Computed values

1. cubic Ge6O8Si in F-43m, No. 216: HSE computed min. direct gap 3.54 eV, computed electronic band gap Eg with SOC included 3.31 eV
2. orthorhombic LiN2Nb in Pnma, No. 62: HSE computed min. direct gap 2.17 eV, computed electronic band gap Eg with SOC included 1.96 eV
3. orthorhombic ordered Hf0.5Zr0.5O2 in Cmmm, No. 65: HSEsol computed min. direct gap 5.35 eV, ρ 7.43 g/cm^3, energy above the lowest-energy combination of other phases 66 meV per atom
4. monoclinic B2CaMnO5 in P2_1/c, No. 14: r2SCAN+U computed min. direct gap 3.96 eV
5. HgIn4As4Se in R3m: HSE computed min. direct gap 0.30 eV
6. tetragonal As2CaF12 in P-4m2, No. 115: HSE06+D3 computed min. direct gap 8.24 eV, computed electronic band gap Eg with SOC included 8.22 eV, ρ 3.22 g/cm^3, energy above the lowest-energy combination of other phases 46 meV per atom
7. tetragonal AgGaMgTe3 in P-4, No. 81: HSEsol computed min. direct gap 1.46 eV, computed electronic band gap Eg with SOC included 1.25 eV, ρ 5.26 g/cm^3, energy above the lowest-energy combination of other phases 19 meV per atom
8. gamma-N4Si3: HSE computed min. direct gap 4.82 eV, ρ 4.06 g/cm^3, energy above the lowest-energy combination of other phases 138 meV per atom [experimental value: band gap 4.8 eV (cubic spinel, powder, soft X-ray absorption and emission spectroscopy), density 4 g/cm³ (cubic spinel, X-ray density, X-ray diffraction)]